Simulation summary

Ag7Sb (No. 59)
functional: DFT (r2SCAN)
volumetric mass density: 9.90 g cm⁻³
formation energy ΔEcp relative to the most competing phases: 29 meV/atom
cohesive energy (E_coh): 2.80 eV/atom
density of states at the Fermi level: 0.30 per eV per atom

GaP doped with magnesium to 2×10¹⁶ cm⁻³ and strained by +0.6%
functional: VASP (PBEsol)
binding energy Eb: 42.7 meV
root-mean-square radius √⟨r²⟩: 2.61 nm

Hf4NaP5 (0001) (No. 194), alternative slab cut
functional: DFT (r2SCAN)
surface energy per unit area: 0.89 J m⁻²

ZnTe grown in a hydrogen ambient (10^0 bar, 1000 °C, anion share 0.75) with P at a doping level of 10^17.25 cm⁻³ and given a post-growth anneal at 400 °C
functional: VASP (PBEsol with hybrid band edges)
remark: in holes, at the solubility limit
common logarithm of the doping limit per cubic centimetre: 18.95

lone Sn in HfO2 at Δμ(O) = −2 eV
functional: hybrid DFT (HSE06)
remark: Fermi level 2 eV below the conduction edge
E_form: 0.587 eV

Y2NiGa (Amm2), interstitial H
functional: DFT (r2SCAN)
binding energy for single-H insertion: 0.85 eV
ΔV_rel(H_i): 2.9 Å3
change in total magnetization of the cell upon insertion of one H atom: 0.00 μ_B

NbOI2 (niobium oxide diiodide) (No. 5)
functional: HSE06+D3
theoretical E_gap: 1.72 eV
measured: NbOI2 (C2): optical gap = 1.74 eV (nanostructure, 100 nm, optical absorption)

Ca2Sb2O7 (Fd-3m)
functional: DFT (r2SCAN)
volume: 12.6 Å3/atom
measured: volume = 12.27 Å³/atom (diffraction)